[B3LYP] RhGa3 (space group P42/mnm): E_form = -0.52 eV/atom; vs measured: formation enthalpy -179 kJ/mol (by direct synthesis calorimetry)
[RPBE] Na2SO3 (space group P-3): E_form = -1.54 eV/atom; vs measured: formation enthalpy -1100.8 kJ/mol (298 K)